Calculated properties

CoP₂O₇ (#5); r²SCAN+rVV10; largest local spin magnetic moment μ_spin: 3.293 μB
Cs₄SSe (#166), substitutional P on the S site (P_S), site fraction 1/4; DFT (r2SCAN) (remark: doubtful); largest local spin magnetic moment μ_spin: 0.768 μB
H₈CdCuO₄Cl₄ (#2); DFT (r2SCAN); largest local spin magnetic moment μ_spin: 0.668 μB
CoZnO₂ (#7); hybrid DFT (HSE06); largest local spin magnetic moment μ_spin: 2.626 μB
CsCrSe₂(11-20) slab (#166), thickness t = 3.9 Å; DFT (r2SCAN); largest local spin magnetic moment μ_spin: 3.111 μB
CuCo₂As₂O₈(001) slab (#2), thickness t = 18.7 Å; r²SCAN+rVV10; largest local spin magnetic moment μ_spin: 2.634 μB
CsCrTe₂ (#160); DFT (r2SCAN); largest local spin magnetic moment μ_spin: 3.412 μB
åkermanite-type Ba₂CoGe₂O₇; DFT (r2SCAN); largest local spin magnetic moment μ_spin: 2.550 μB; vs experiment: ordered moment 2.81 μB (for Co, extrapolated to 0 K, by neutron diffraction, on a single crystal)
SrGd₂O₄ (#227); PBEsol+SOC (remark: doubtful); largest local spin magnetic moment μ_spin: 6.728 μB; largest single-atom μ_orb (magnitude): 0.017 μB; vs experiment: SrGd2O4 (Pnma): ordered moment 6.8 μB (for Gd, 1.6 K, powder neutron diffraction)
V₂TaNbO₈ (#71); hybrid DFT (HSE06); largest local spin magnetic moment μ_spin: 1.638 μB
HfNb2VN4 (P3m1), (11-20) surface, 7.4 Å film; DFT (r2SCAN) (remark: doubtful: differences from other cells or methods may come from unequal k-meshes, smearings or other settings); largest local spin magnetic moment μ_spin: 1.456 μB
Cr2InS4 (I41/amd); hybrid DFT (HSE06); largest local spin magnetic moment μ_spin: 3.300 μB
TlMnCl3 (Pnma), (001) surface, 21.7 Å film; DFT (PBEsol); largest local spin magnetic moment μ_spin: 4.392 μB
Ba₂MgIrO₆ (#225), substitutional Li on the Mg site (Li_Mg), site fraction 1/4; hybrid DFT (HSE06) (remark: not the ground state; doubtful); largest local spin magnetic moment μ_spin: 1.586 μB
TlCrC₂O₆ (#148); vdW-DF-C09; largest local spin magnetic moment μ_spin: 2.764 μB
Na₂CrF₄(010) slab (#14), thickness t = 9.4 Å; DFT (PBEsol); largest local spin magnetic moment μ_spin: 3.159 μB
TiMnPtAl(110) slab (#216), thickness t = 4.2 Å; DFT (PBEsol) (remark: doubtful); largest local spin magnetic moment μ_spin: 2.772 μB
CuTa2O6 (Immm); DFT (r2SCAN); largest local spin magnetic moment μ_spin: 0.677 μB
MnCr₂TiSe₆ (#146); DFT (PBEsol); largest local spin magnetic moment μ_spin: 3.425 μB
FeBi₂F₈(010) slab (#12), thickness t = 11.0 Å; hybrid DFT (HSE06); largest local spin magnetic moment μ_spin: 3.588 μB
chromium(III) iodide (CrI₃) (#148); MVS; largest local spin magnetic moment μ_spin: 3.343 μB; vs experiment: ordered moment 3 μB (for Cr, 4 K, neutron powder diffraction)
DyWB₄ (#55); hybrid DFT (HSE06); largest local spin magnetic moment μ_spin: 5.009 μB
KMnSbI₆(11-20) slab (#149), thickness t = 7.6 Å; DFT (r2SCAN) (remark: doubtful: the result may have an error that comes from the set-up or the analysis); largest local spin magnetic moment μ_spin: 4.520 μB
K3HWOS4 (Pmn21), I substituting for S (site 2 of 3), 1 in 16; DFT (PBEsol) (remark: doubtful: two programs disagree under PBEsol); largest local spin magnetic moment μ_spin: 0.253 μB
EuCl2 (Pnma); N12; largest local spin magnetic moment μ_spin: 6.740 μB
barium nickel tetrafluoride (BaNiF₄) (#36), (010) slab, thickness t = 21.6 Å; PBEsol+U; largest local spin magnetic moment μ_spin: 1.872 μB
RhCoZnAl(110) slab (#216), thickness t = 6.2 Å; HSE12s; largest local spin magnetic moment μ_spin: 1.946 μB
ferrous fluoride (FeF₂) (#60), (010) slab, thickness t = 11.5 Å; DFT (r2SCAN) (remark: not the ground state); largest local spin magnetic moment μ_spin: 3.624 μB
Eu₂CN₂Cl₂(100) slab (#12), thickness t = 14.2 Å; HSE12; largest local spin magnetic moment μ_spin: 6.875 μB
Rb2VCl3F (Immm), (100) surface, 8.4 Å film; AM05 (remark: not the ground state); largest local spin magnetic moment μ_spin: 2.781 μB
Cs2IrOCl5 (Cmcm), (001) surface, 4.3 Å film; DFT (r2SCAN); largest local spin magnetic moment μ_spin: 0.775 μB
B-Ta2O5 (C2/c), Ir substituting for Ta, 1 in 8; r²SCAN+D3(BJ)-ATM (remark: doubtful: the result may have an error that comes from the set-up or the analysis); largest local spin magnetic moment μ_spin: 0.797 μB